{"compound": "CdI2-type SnSe2", "system": "two-dimensional crystal, 4-layer-thick film", "method": "r2SCAN+rVV10", "ionization potential [eV]": 6.19}
{"compound": "C54 TiSi2", "space_group": "Fddd", "system": "point defect Ta_Ti, substitution level 1/12", "method": "GGA-PBE", "DOS within ~0.4 eV of E_F [states/eV per atom]": 0.343}
{"compound": "Pd(111) surface", "system": "4.5 Å thin film", "method": "LDA", "DOS within ~0.2 eV of E_F [states/eV per atom]": 2.329}
{"compound": "ordered Sn0.25Ge0.25Si0.5CrSe3", "system": "two-dimensional crystal", "method": "r2SCAN+rVV10", "magnetic moment per atom [μ_B/atom]": 0.60}
{"compound": "ZrSnS4", "space_group": "P2/m", "system": "Br substituting for S (next to 2 Sn and 1 Zr), 1 in 16", "method": "PBE+D3(BJ)", "a [angstrom]": 5.835, "lattice parameter b [angstrom]": 3.649, "c-axis length [angstrom]": 6.467, "average bond length at the dopant site (3 nearest neighbors) [angstrom]": 2.859, "ΔV_atom/V_atom [%]": 2.708}
{"compound": "MoPt2", "space_group": "Immm", "system": "(010) surface, 9.8 Å film", "method": "GGA-PBE", "DOS within ~0.2 eV of E_F [states/eV per atom]": 0.837}
{"compound": "orthorhombic B3SbAs2", "space_group": "Imm2", "method": "HSEsol", "theoretical minimum direct energy gap [eV]": 2.024}
{"compound": "orthorhombic SrEuSiGe3", "space_group": "Imm2", "method": "GGA-PBEsol", "magnetic moment per atom [μ_B/atom]": 1.13}
{"compound": "hexagonal MnNbC2", "space_group": "P63/mmc", "method": "GGA-PBEsol", "C33 [GPa]": 729.1, "C44 [GPa]": 239.2, "Poisson's ratio from the Hill-averaged bulk and shear moduli": 0.277, "aggregate compressional wave velocity V_P [km/s]": 8.567, "transverse sound velocity v_t of the polycrystalline aggregate [km/s]": 4.759, "Debye characteristic temperature from elastic data [K]": 746.0}
{"compound": "TiSnS4", "system": "two-dimensional crystal", "method": "GGA-PBE", "ΔH_f [eV/atom]": -0.76}
{"compound": "orthorhombic La3Sn7(100) surface", "space_group": "Cmmm", "system": "9.1 Å thin film", "method": "PW91", "work function φ [eV]": 3.30}
{"compound": "tetragonal K2PdCl4", "space_group": "P4/mmm", "system": "point defect V_K×, supercell size: 28 atoms", "method": "r²SCAN", "total spin magnetic moment of the cell [μ_B]": 0.999, "largest atomic spin magnetic moment [μ_B]": 0.141}
{"compound": "GdN", "system": "(001) film, about 10 Å thick, with Y for the outermost Gd", "method": "GGA-PBE", "magnetic moment per atom [μ_B/atom]": 1.75}
{"compound": "orthorhombic In2AlP2As(010) surface", "space_group": "Imm2", "system": "12.4 Å thin film", "method": "HSE", "theoretical bandgap energy [eV]": 1.93}
{"compound": "Hf3Ti3N4O6", "space_group": "Amm2", "method": "LDA", "ΔH_f [eV/atom]": -2.81}
{"compound": "NbWSe4", "space_group": "P-6m2", "system": "Cl substituting for Se (next to 3 W), 1 in 16", "method": "r2SCAN+D3(BJ)", "a [angstrom]": 3.366, "c-axis length [angstrom]": 12.73, "average bond length at the dopant site (3 nearest neighbors) [angstrom]": 2.499, "ΔV_atom/V_atom [%]": -2.032}
{"compound": "cubic CdF2", "method": "r²SCAN", "cell volume per atom [Å^3/atom]": 13.0, "expt.": "volume 13.03 Å³/atom (diffraction)"}
{"compound": "CaHfPt2", "space_group": "Amm2", "method": "GGA-PBEsol", "remark": "doubtful: it includes the strain energy of another functional's geometry", "ΔH_f [eV/atom]": -0.86}
{"compound": "monoclinic ordered Hf0.5Ti0.5N", "space_group": "P2/m", "system": "point defect V_Ti× (site 2 of 2), supercell size: 24 atoms", "method": "GGA-PBE", "mean outward displacement of first-shell atoms from the defect site [angstrom]": 0.091, "maximum host-atom displacement [angstrom]": 0.122}
{"compound": "rhombohedral Li4PCl(11-20) surface", "space_group": "R-3m", "system": "8.4 Å thin film", "method": "GGA-PBE", "electron affinity (EA) [eV]": 2.56}
{"compound": "trigonal WVS3Se", "space_group": "P3m1", "method": "vdW-DF", "DOS within ~0.4 eV of E_F [states/eV per atom]": 0.296, "near-E_F spin polarization [%]": -29.31, "largest atomic spin magnetic moment [μ_B]": 0.843}
{"compound": "monoclinic IrPtSi2", "space_group": "P21/m", "method": "PET-MAD-S 1.6 (machine-learned potential)", "Voigt–Reuss–Hill shear modulus [GPa]": 96.17, "Hill Young's modulus E_H [GPa]": 243.8, "Poisson's ratio from the Hill-averaged bulk and shear moduli": 0.268, "aggregate compressional wave velocity V_P [km/s]": 4.926, "transverse sound velocity v_t of the polycrystalline aggregate [km/s]": 2.774, "Debye characteristic temperature from elastic data [K]": 374.8}
{"compound": "tetragonal AlTaO4", "space_group": "I41md", "method": "GGA-PBE", "cell volume per atom [Å^3/atom]": 10.6, "expt.": "AlTaO4 (C2/m): volume 11.73 Å³/atom (diffraction)"}
{"compound": "monoclinic FeCo2NiB2", "space_group": "Cm", "system": "point defect Cr_Fe, substitution level 1/6", "method": "GGA-PBEsol", "DOS within ~0.4 eV of E_F [states/eV per atom]": 1.030, "near-E_F spin polarization [%]": -35.14, "total spin magnetic moment of the cell [μ_B]": 19.32, "largest atomic spin magnetic moment [μ_B]": 1.871}
{"compound": "monoclinic Sn3SSe5", "space_group": "Cm", "system": "two-dimensional crystal, 1L nanosheet", "method": "rev-vdW-DF2", "theoretical bandgap energy [eV]": 0.79, "expt.": "bulk Sn3SSe5 (alloy, P-3m1): optical gap 1.41 eV (300 K, piezoreflectance)"}
{"compound": "orthorhombic ordered In0.25Al0.25Ga0.5Sb", "space_group": "Pmm2", "method": "MACE-MPA-0 (machine-learned potential)", "cell volume per atom [Å^3/atom]": 31.3}
{"compound": "alpha-NiS(11-20) surface", "system": "5.1 Å thin film", "method": "LDA", "DOS within ~0.4 eV of E_F [states/eV per atom]": 0.766}
{"compound": "TaMoCN", "space_group": "P-6m2", "system": "(11-20) surface, 4.4 Å film", "method": "GGA-PBEsol", "E_surf [J m⁻²]": 3.06}
{"compound": "KAgTe", "space_group": "P4/nmm", "system": "(100) surface, 11.8 Å film", "method": "GGA-PBEsol", "E_surf [J m⁻²]": 0.30}
{"compound": "tetragonal CaMnBi2(100) surface", "space_group": "P4/nmm", "system": "4.6 Å thin film", "method": "LDA", "remark": "not the ground state", "DOS within ~0.2 eV of E_F [states/eV per atom]": 0.731, "near-E_F spin polarization [%]": -39.54, "largest atomic spin magnetic moment [μ_B]": 4.176}
{"compound": "trigonal SnTi3O8", "space_group": "P3m1", "method": "GGA-PBE", "ΔH_f [eV/atom]": -2.52}
{"compound": "rhombohedral Li2HfWO6", "space_group": "R3", "system": "point defect Pt_Li (3-fold site), substitution level 1/8", "method": "GGA-PBEsol", "total spin magnetic moment of the cell [μ_B]": 1, "largest atomic spin magnetic moment [μ_B]": 0.722}